Calculated properties

DFT-PBEsol predicts that PuPt in Cmcm has a unit-cell edge length a of 3.834 Å, a unit-cell parameter b of 10.63 Å, a unit-cell parameter c of 4.249 Å, a density ρ of 16.84 g/cc, a mean nearest-neighbour distance of 2.858 Å and a closest interatomic contact involving platinum of 2.830 Å. r2SCAN+rVV10 predicts that Ge5H10N2Te2 in C2/c (at 6 GPa) has a unit-cell edge length a of 10.99 Å, a unit-cell parameter b of 9.740 Å, a unit-cell parameter c of 8.867 Å, a density ρ of 4.602 g/cc, a mean nearest-neighbour distance of 1.660 Å and a ⟨d_NN⟩ (Ge site, 2-fold coordination) of 1.520 Å. Experimentally, unstrained PdS2 (Pbca) has a density of 4.75 g/cm³. DFT (r2SCAN) predicts that PdS2 (palladium disulfide) in Pnnm ((100) biaxial strain, ε = +3.6%) has a unit-cell edge length a of 4.629 Å, a unit-cell parameter b of 5.969 Å, a unit-cell parameter c of 3.977 Å, a density ρ of 5.155 g/cc, a mean nearest-neighbour distance of 2.187 Å and a d_min(S–first shell) of 2.023 Å. DFT (r2SCAN) predicts that Sc4C2SbAs in P-6m2 (-1% biaxial strain in the (11-20) plane) has a unit-cell edge length a of 3.411 Å, a unit-cell parameter c of 13.45 Å, a density ρ of 4.859 g/cc, a mean nearest-neighbour distance of 2.450 Å, a d_min(As–first shell) of 2.768 Å and a longest As bond length in the first coordination shell of 2.782 Å. r2SCAN+D3(BJ) predicts that HfTaSnTe6 in P3m1 (+1.5% strain applied along the [1-100] axis) has a unit-cell edge length a of 3.970 Å, a unit-cell parameter c of 20.24 Å, a density ρ of 7.546 g/cc, a mean nearest-neighbour distance of 2.871 Å, a d_min(Te–first shell) of 2.835 Å and a longest Te bond length in the first coordination shell of 2.915 Å. In the lab, C13H11Br2N2Sb (Cm) shows a = 7.781, b = 16.546, c = 5.573 Å (single crystal, 120 K, single-crystal X-ray diffraction, on the paper's own axes). DFT (r2SCAN) gives C13H11Br2N2Sb in Cm (pressurized to 2 GPa) (remark: doubtful: two programs disagree under PBEsol) a unit-cell edge length a of 7.447 Å, a unit-cell parameter b of 16.41 Å and a volume change of -15.16 %. DFT (r2SCAN) predicts that LiCo2SbSe4 in I-42m ((001) biaxial strain, ε = -1%) has a unit-cell edge length a of 5.407 Å, a unit-cell parameter c of 12.08 Å, a density ρ of 5.290 g/cc, a mean nearest-neighbour distance of 2.360 Å, a d_min(Sb–first shell) of 2.711 Å and a longest Sb bond length in the first coordination shell of 2.711 Å. DFT (r2SCAN) gives Y7Ni2TeSe in Imm2 (-1% uniaxial strain along [001]) a unit-cell edge length a of 3.871 Å, a unit-cell parameter b of 15.40 Å, a unit-cell parameter c of 9.415 Å, a density ρ of 5.598 g/cc, a mean nearest-neighbour distance of 2.898 Å and a d_min(Se–first shell) of 3.015 Å. DFT-PBEsol gives KNaCdSnS4 in I-4 (I-4-ordered, unlike-pair fraction 100%) a unit-cell edge length a of 6.977 Å, a unit-cell parameter c of 8.624 Å, a density ρ of 3.334 g/cc and a mean nearest-neighbour distance of 2.560 Å. hybrid DFT (HSE06) predicts that Sr2SnH8 in C2/m has a unit-cell edge length a of 9.882 Å, a unit-cell parameter b of 7.536 Å, a unit-cell parameter c of 4.612 Å, a density ρ of 3.097 g/cc, a mean nearest-neighbour distance of 2.054 Å and a lattice angle β of the conventional cell of 109.4 degrees. r2SCAN+rVV10 gives HfNbS4 in P-3m1 (+2.4% strain applied along the [1-100] axis) a unit-cell edge length a of 3.569 Å, a unit-cell parameter c of 23.43 Å, a density ρ of 5.210 g/cc, a mean nearest-neighbour distance of 2.511 Å, a d_min(Hf–first shell) of 2.517 Å and a longest Hf bond length in the first coordination shell of 2.536 Å. DFT (r2SCAN) gives MgIr2Ga2 in P4/mbm (pressurized to 3 GPa) a unit-cell edge length a of 7.193 Å, a unit-cell parameter c of 2.869 Å, a density ρ of 12.27 g/cc, a mean nearest-neighbour distance of 2.569 Å, a d_min(Mg–first shell) of 2.800 Å and a longest Mg bond length in the first coordination shell of 3.052 Å. HSE06+D3 predicts that Hf4SnS9Se in P3m1 has a unit-cell edge length a of 3.635 Å, a unit-cell parameter c of 30.36 Å, a density ρ of 5.739 g/cc, a mean nearest-neighbour distance of 2.546 Å, a d_min(Se–first shell) of 2.650 Å and a longest Se bond length in the first coordination shell of 2.650 Å. Experimentally, Ag3AsS4 (Pmn21) has a = 7.801, b = 6.973, c = 6.567 Å (diffraction, on the paper's own axes). hybrid DFT (HSE06) predicts that Ag3AsS4 (silver tetrathioarsenate) in Pmn2_1 (pressurized to 0.5 GPa) has a unit-cell edge length a of 7.870 Å, a unit-cell parameter b of 6.972 Å, a unit-cell parameter c of 6.636 Å, a density ρ of 4.805 g/cc, a mean nearest-neighbour distance of 2.313 Å and a d_min(As–first shell) of 2.171 Å. In the lab, unstrained In7Te10 (R32) shows a = 14.873, c = 18.91 Å (diffraction). DFT (r2SCAN) predicts that In7Te10 in R32 ((0001) biaxial strain, ε = -0.75%) has a unit-cell edge length a of 15.15 Å, a unit-cell parameter c of 19.27 Å, a density ρ of 5.406 g/cc, a mean nearest-neighbour distance of 2.788 Å, a d_min(Te–first shell) of 2.745 Å and a longest Te bond length in the first coordination shell of 2.870 Å. DFT (r2SCAN) gives TiNbMo14 in Cmmm (+3% strain applied along the [001] axis) a unit-cell edge length a of 6.299 Å, a unit-cell parameter b of 8.837 Å, a unit-cell parameter c of 9.196 Å, a density ρ of 9.630 g/cc, a mean nearest-neighbour distance of 2.708 Å and a d_min(Ti–first shell) of 2.713 Å. DFT (r2SCAN) gives ordered Mg0.5Zn0.5Ag2SiS4 in Amm2 a unit-cell edge length a of 7.571 Å, a unit-cell parameter b of 7.563 Å, a unit-cell parameter c of 11.83 Å, a density ρ of 4.089 g/cc and a mean nearest-neighbour distance of 2.272 Å. HSE06+D3 predicts that ordered Hf0.75Zr0.25S2 in R-3m has a unit-cell edge length a of 7.258 Å, a unit-cell parameter c of 18.42 Å, a density ρ of 5.235 g/cc, a mean nearest-neighbour distance of 2.535 Å, a d_min(S–first shell) of 2.532 Å and a longest S bond length in the first coordination shell of 2.553 Å. Experimentally, EuGe3 (P63/mmc) has a = 6.409, c = 4.953 Å (293 K, synchrotron powder XRD). DFT-PBEsol predicts that EuGe3 in P6_3/mmc has a unit-cell edge length a of 6.215 Å, a unit-cell parameter c of 4.850 Å, a density ρ of 7.570 g/cc and a mean nearest-neighbour distance of 2.796 Å. DFT (r2SCAN) predicts that LaRu2FeO6 in R3 ((0001) biaxial strain, ε = -2.4%) has a unit-cell edge length a of 5.283 Å, a unit-cell parameter c of 14.32 Å, a density ρ of 7.094 g/cc, a mean nearest-neighbour distance of 2.034 Å, a d_min(Fe–first shell) of 2.018 Å and a longest Fe bond length in the first coordination shell of 2.131 Å. As measured, C2H6O6 (P21/c) has a = 6.121, c = 11.89 Å (298 K, powder X-ray diffraction, on the paper's own axes). HSE06+D3 gives C2H6O6 in P21/c (at 3 GPa) (remark: doubtful: two programs disagree under rVV10) a unit-cell edge length a of 5.792 Å and a unit-cell parameter b of 3.243 Å. DFT (r2SCAN) gives Zn5Ir6Al in Immm (+2% strain applied along the [100] axis) a unit-cell edge length a of 4.325 Å, a unit-cell parameter b of 5.949 Å, a unit-cell parameter c of 12.71 Å, a density ρ of 15.31 g/cc, a mean nearest-neighbour distance of 2.581 Å and a d_min(Ir–first shell) of 2.565 Å. Measurements on unstrained Cu2HgSnSe4 (tetragonal, I-42m) find a = 5.818 Å and a density of 6.514 g/cm³ (calculated from X-ray lattice parameters). DFT (r2SCAN) predicts that stannite-type Cu2HgSnSe4 ((001) biaxial strain, ε = +2.4%) has a unit-cell edge length a of 6.009 Å, a unit-cell parameter c of 11.11 Å, a density ρ of 6.313 g/cc, a mean nearest-neighbour distance of 2.490 Å, a d_min(Hg–first shell) of 2.709 Å and a longest Hg bond length in the first coordination shell of 2.709 Å. DFT (r2SCAN) predicts that Mg5Zr3 in I4/mmm (-4.5% biaxial strain in the (001) plane) has a unit-cell edge length a of 4.148 Å, a unit-cell parameter c of 19.68 Å, a density ρ of 3.877 g/cc, a mean nearest-neighbour distance of 2.942 Å, a d_min(Zr–first shell) of 2.933 Å and a longest Zr bond length in the first coordination shell of 3.448 Å. DFT (r2SCAN) gives Hf3Co2Ni2Si5 in Pmm2 (at 4 GPa) a unit-cell edge length a of 3.930 Å, a unit-cell parameter b of 7.984 Å, a unit-cell parameter c of 5.669 Å, a density ρ of 8.506 g/cc, a mean nearest-neighbour distance of 2.358 Å and a d_min(Si–first shell) of 2.279 Å. DFT (r2SCAN) gives ordered Ga0.75Al0.25P0.625Sb0.375 in R3m ((11-20) biaxial strain, ε = +0.8%) a unit-cell edge length a of 4.062 Å, a unit-cell parameter c of 80.23 Å, a density ρ of 4.340 g/cc, a mean nearest-neighbour distance of 2.424 Å, a d_min(P–first shell) of 2.361 Å and a longest P bond length in the first coordination shell of 2.462 Å. DFT (r2SCAN) predicts that NbWRu2Ni4Si10 in C2 (at 1.5 GPa) has a unit-cell edge length a of 5.556 Å, a unit-cell parameter b of 16.55 Å, a unit-cell parameter c of 5.554 Å, a density ρ of 6.471 g/cc, a mean nearest-neighbour distance of 2.367 Å and a d_min(W–first shell) of 2.440 Å. DFT (r2SCAN) gives Pt8Ag in I4/mmm a unit-cell edge length a of 10.17 Å, a unit-cell parameter c of 2.721 Å, a density ρ of 19.68 g/cc and a mean nearest-neighbour distance of 2.721 Å. In experiments on unstrained La2NiO4 (Fmmm), the density is 7.02 g/cm³ (powder, 298 K, from literature cell parameters, X-ray density). In experiments on unstrained La2NiO4 (K2MgF4 type, I4/mmm), a = 3.855, c = 12.652 Å. DFT (r2SCAN) gives K2NiF4-type La2NiO4 ((001) biaxial strain, ε = +1%) a unit-cell edge length a of 3.923 Å, a unit-cell parameter c of 12.39 Å, a density ρ of 6.973 g/cc, a mean nearest-neighbour distance of 2.129 Å, a d_min(O–first shell) of 1.962 Å and a longest O bond length in the first coordination shell of 2.310 Å. HSE06+D3 gives C2N4O4Te3 in C2/c (-2.4% uniaxial strain along [010]) a unit-cell edge length a of 14.43 Å, a unit-cell parameter b of 8.922 Å, a unit-cell parameter c of 9.232 Å, a density ρ of 3.637 g/cc, a mean nearest-neighbour distance of 1.506 Å and a d_min(O–first shell) of 1.228 Å. DFT (r2SCAN) predicts that NbMo8 in I4/mmm ((001) biaxial strain, ε = -1%) has a unit-cell edge length a of 9.403 Å, a unit-cell parameter c of 3.188 Å, a density ρ of 10.14 g/cc, a mean nearest-neighbour distance of 2.706 Å, a d_min(Mo–first shell) of 2.683 Å and a longest Mo bond length in the first coordination shell of 2.753 Å. DFT (r2SCAN) gives Mg3CdZn3O7 in R3m (+2.4% biaxial strain in the (0001) plane) a unit-cell edge length a of 3.338 Å, a unit-cell parameter c of 55.74 Å, a density ρ of 4.569 g/cc, a mean nearest-neighbour distance of 1.988 Å, a d_min(O–first shell) of 1.957 Å and a longest O bond length in the first coordination shell of 2.227 Å.